At the HSE06@PBE level, rhombohedral Lu2S3 (0001) (R-3c, rhombohedral) (9.0 Å thick film) shows a calculated band gap of 3.6 eV. As measured, bulk Lu2S3 (R-3c) has a band gap of 3.44 eV (295 K, optical absorption edge).
According to LDA, orthorhombic ZrO2 (100) (Pca2_1, orthorhombic) (10.5 Å thick film) (remark: doubtful: it includes the strain energy of another functional's geometry) has a surface energy of 1.7 J/m2. As measured, ZrO2 (monoclinic, P21/c) has a mean surface energy of 2.9 J/m² (surface enthalpy, hydrated surface, averaged over facets, calorimetry on nanoparticles).
According to GGA-PBEsol, rhombohedral InAlO3 (11-20) (R3c, rhombohedral) (5.2 Å thick film) has an ionization energy of 6.5 eV.
According to LDA, a neutral vacant Si site in FeB-type LaSi (Pnma, orthorhombic) (32-atom supercell) has a density of states within about 0.4 eV of the Fermi level of 0.847 states/eV per atom.
At the GGA-PBEsol level, the (0001) surface of Ti (P6/mmm) (13.0 Å film) shows a surface energy of 2.7 J/m2. In experiments on Ti (phase not stated), the mean surface energy is 1.69 J/m² (solid-vapor, at the melting point).
At the PET-OMat-S (machine-learned potential) level, a neutral vacant Mo site in tetragonal MoGeSi (I4mm, tetragonal) (27-atom host supercell, chemical potentials taken from the elemental phases) shows a defect formation energy of 3.0 eV.
At the PBEsol+U level, a neutral Ti-on-Sr antisite defect in tetragonal SrTiO3 (40-atom supercell) (remark: doubtful: the moment doesn't fit the electron count, so bands are partly filled on this k-mesh) shows a net spin moment of the cell of 1.462 μB and a largest spin moment on one atom of 0.921 μB.
At the PET-OMAD-S (machine-learned potential) level, Bi substituting for Ti in TiHfCN (I-4m2) (1 in 8) shows a substitution energy of 7.6 eV.
At the MS2 level, monoclinic Hf2Ta3 (110) (C2/m, monoclinic) (8.8 Å thick film) shows a work function of 4.1 eV.
According to GGA-PBEsol, orthorhombic PtNiSi2 (010) (Pmc2_1, orthorhombic) (5.8 Å thick film) has a work function of 4.8 eV.
According to r²SCAN+rVV10, chalcostibite CuSbS2 (100) (15.0 Å thick film) has an electron affinity of 4.8 eV. Measurements on CuSbS2 (Pnma) find an electron affinity of 3.43 eV (XPS).
At the GGA-PBEsol level, a Zr substitutional on Ti in rhombohedral HfTiCO (R3m, rhombohedral) (1-in-7 replacement) shows a density of states within about 0.4 eV of the Fermi level of 0.351 states/eV per atom.
According to revPBE, a neutral Ge-on-Si antisite (next to 1 C) in Si3CGe2 (Cm) (30-atom cell, from the pure elements) (remark: doubtful: it includes the strain energy of another functional's geometry) has a defect formation energy of 0.5 eV.
At the HSE06+D4 level, a C substitutional on N (site 1 of 2) in β-Si3N4 (1-in-24 replacement) shows a calculated widest gap near the Fermi level of 2.759 eV, a calculated gap between filled and empty levels of 2.417 eV, a net spin moment of the cell of 1 μB and a largest spin moment on one atom of 0.396 μB. Measurements on undoped Si3N4 (amorphous) find a band gap of 5.0 eV (stoichiometric).
At the SevenNet-l3i5 (machine-learned potential) level, a neutral vacant Ti site (next to 3 C and 3 N) in trigonal Ti2CN (P-3m1, trigonal) (48-atom host supercell, chemical potentials taken from the elemental phases) shows a defect formation energy of 6.1 eV.
At the optB88-vdW level, a two-dimensional structure of rhombohedral Sb2S3 (R-3m, rhombohedral) (thickness of 2 layers) shows a calculated smallest direct gap of 0.533 eV. In the lab, bulk Sb2S3 (Pnma) shows a smallest direct gap of 1.72 eV (single crystal, direct, optical absorption).